Calculated properties

DFT-LDA run on cubic MnCr2O4 (manganese chromite) [Fd-3m] (remark: doubtful: it includes the strain energy of another functional's geometry) finished: ΔEf = -2.1 eV/atom
DFT (PBEsol) run on orthorhombic Sn2Cu3Ag3 [Pmm2], under biaxial strain of -1% in the (001) plane finished: unit-cell parameter a = 4.445 Å, unit-cell parameter b = 5.743 Å, cell length c = 5.030 Å, crystallographic density Dx = 9.720 g cm⁻³, mean nearest-neighbour distance = 2.728 Å, distance from silver to the closest atom in its first coordination shell = 2.719 Å
CHGNet 0.3.0 (machine-learned potential) run on WS2 (tungsten disulfide), two-dimensional crystal finished: average two-dimensional elastic modulus E2D = 74.85 N/m
WC run on Co3Pt2Ni3 [P4mm] finished: magnetic moment = 1.0 μ_B/atom
DFT (PBE) run on NiIBr, two-dimensional crystal, biaxially strained in plane by +1% (remark: doubtful) finished: CBM depth below vacuum = 4.6 eV
RPBE run on tetragonal ordered Mg0.6Zn0.4O [I4/mmm] finished: theoretical min. direct gap = 3.367 eV
r2SCAN+rVV10 run on rhombohedral SrCa2P2O8 [R-3m], uniaxial [0001] strain of +1.2% finished: cell volume per atom = 12 A^3/atom
PBE+D3(BJ) run on delta-GaSe [P63mc], +4.5% biaxial strain in the (0001) plane finished: cell volume per atom = 26 A^3/atom; vs measured: unstrained GaSe (P63mc): volume = 24.41 Å³/atom (diffraction)
MACE-MPA-0 (machine-learned potential) run on tetragonal Zn2VSc [P4/mmm] finished: cell volume per atom = 16 A^3/atom
DFT (PBE) run on tetragonal RuTiBa2O6 [P4/mmm], pressure: 2 GPa finished: unit-cell parameter a = 4.003 Å, cell length c = 8.083 Å, crystallographic density Dx = 6.660 g cm⁻³, mean nearest-neighbour distance = 2.164 Å, distance from barium to the closest atom in its first coordination shell = 2.831 Å, d_max from Ba to its first coordination shell = 2.855 Å
DFT (PBEsol) run on rhombohedral GeTiO3 [R-3], under biaxial strain of -1% in the (0001) plane finished: electron effective mass = 1.41 mₑ
DFT (PBE) run on ordered InSe0.5S0.5, two-dimensional crystal, biaxially strained in plane by +1% finished: mean nearest-neighbour distance = 2.621 Å, vertical distance between the top and bottom atoms = 5.235 Å, distance from sulfur to the closest atom in its first coordination shell = 2.577 Å, d_max from S to its first coordination shell = 2.577 Å
DFT (PBE) run on NaSmS2 [P4/mmm], -1.6% biaxial strain in the (001) plane finished: magnetic moment = 1.2 μ_B/atom
DFT-LDA run on cubic FeBaO3 [Pm-3m], +1.5% shear, axes [001] and [110] finished: mean nearest-neighbour distance = 2.090 Å, distance from iron to the closest atom in its first coordination shell = 1.933 Å, d_max from Fe to its first coordination shell = 1.933 Å
PBE+D3(BJ) run on trigonal ordered HfS0.5Se1.5 [P3m1] (remark: doubtful) finished: cell volume per atom = 24 A^3/atom
r2SCAN+rVV10 run on 2H-tungsten diselenide, under biaxial strain of +3% in the (0001) plane finished: strain-induced change in total energy = 26.27 meV atom⁻¹, average in-plane normal stress (+ tensile, − compressive) = 6.540 GPa